(11$\bar{1}$) BiScO$_{4}$ surface (P2/c); HSE06, as a correction to r2SCAN (remark: a learned potential puts a cut that couldn't be used 0.09 J/m² lower); ionization energy (HSE06) 8.48 eV; EA (HSE06) 5.83 eV
ErPdGa2 (Cmcm), (010) surface, another cut; r²SCAN; γ$_{surf}$ 1.29 J/m²
VReO6 (R3); r2SCAN+U; magnetic moment 0.00 μB/atom
(111) CsOsO$_{4}$ surface (Pbcn); r2SCAN+rVV10 (remark: perhaps lowered by a distortion); γ$_{surf}$ 0.15 J/m²
BaPtSb (P63/mmc), (11-28) surface; r²SCAN; workfunction 3.44 eV
Sm$_{3}$AlO$_{6}$ (R$\bar{3}$); G₀W₀@r2SCAN (remark: 4f levels left out); calculated G0W0 band gap 6.52 eV
Rb$_{2}$Lu$_{2}$Ti$_{3}$O$_{10}$ (Pc); r²SCAN; G 47 GPa; E 119 GPa
orthorhombic magnesium germanium nitride (Pna2$_{1}$); HSE; calculated VBM–CBM gap 4.14 eV; vs observed: MgGeN2 (Pna21): band gap 4.28 eV (film, optical transmittance)